Computed values

With PET-OMat-S (machine-learned potential), we obtain for LaBrCl2 (Pm) a volume per atom of 28.8 A^3/atom. Calculations on WS3 (Pm-3m) with TPSS yield a bulk modulus K of 100 GPa. With EAM (force field), we obtain for Ti2Zr (P6/mmm) (+1.5% equibiaxial strain in (0001), other strain components zero) an elastic strain energy of 6.924 meV/atom and a mean biaxial stress (tension positive) of 3.654 GPa. With DFT-PBEsol, we obtain for AlScN2 (P3m1) ([0001] axis strained uniaxially by +0.75%) a volume per atom of 12.3 A^3/atom. With rigid-ion Morse (force field), we obtain for Sn2GeSiO8 (Cmm2) ((001) in-plane biaxial strain of +2%) a volume per atom of 10.7 A^3/atom. With DFT (r2SCAN), we obtain for trigonal Se (under 1 GPa) a computed direct band gap of 1.258 eV. Measurements on Se (P3221) at ambient pressure find a smallest direct gap of 1.95 eV (at an unstated temperature). With DFT-PBE, we obtain for Ta3NbTi2C6 (C2) (at 5 GPa) a volume per atom of 10.7 A^3/atom. Calculations on Zn2Mg6BN (P4/mmm) with DFT (r2SCAN) yield an E_form of -0.03 eV/atom. Calculations on SiSn (Fm-3m) with GFN1-xTB (tight binding) yield a volume per atom of 19.6 A^3/atom. Calculations on K3Sb (P63/mmc) (+2% biaxial strain in the (0001) plane) with GW (G0W0@PBE) yield a computed direct band gap of 0.723 eV. In the lab, unstrained K3Sb (α, P63/mmc) shows a band gap of 1.1 eV. With DFT-PBEsol, we obtain for Co4GeSi3 (R3) ((10-10) in-plane biaxial strain of -1%) an elastic strain energy of 2.931 meV/atom and a mean biaxial stress (tension positive) of -4.339 GPa. Calculations on AlSc2InS6 (R3) with DFT-PBEsol yield a density of 3.518 g/cm^3, an average nearest-neighbor distance of 2.452 Å, a length of lattice vector a of 6.355 Å, a c lattice constant of 17.17 Å and an average S-site bond length (4 nearest neighbors) of 2.546 Å. Calculations on NbTaC2 (P4/mmm) with DFT-PBE yield a lowest zone-centre optic mode frequency (negative when imaginary) of 176.1 cm⁻¹. With DFT-PBE, we obtain for In3AlPAs3 (Pm) (under 6 GPa) a length of lattice vector a of 5.814 Å, a length of lattice vector b of 4.127 Å, a c lattice constant of 8.248 Å, a density of 5.263 g/cm^3, an average nearest-neighbor distance of 2.463 Å and a shortest P–neighbor distance in the first coordination shell of 2.333 Å. With DFT (LDA), we obtain for NbZrHf2O8 (Amm2) (shear strain of +1.5% between the [001] and [010] directions) (remark: doubtful) an average DOS within approximately ±0.4 eV of the Fermi level of 0.313 states/eV per atom. Calculations on CdMgGeSiO6 (R3) ((0001) in-plane biaxial strain of -3%) with DFT (r2SCAN) (remark: doubtful) yield a hole effective mass (harmonic mean over directions) of 1.659 m0.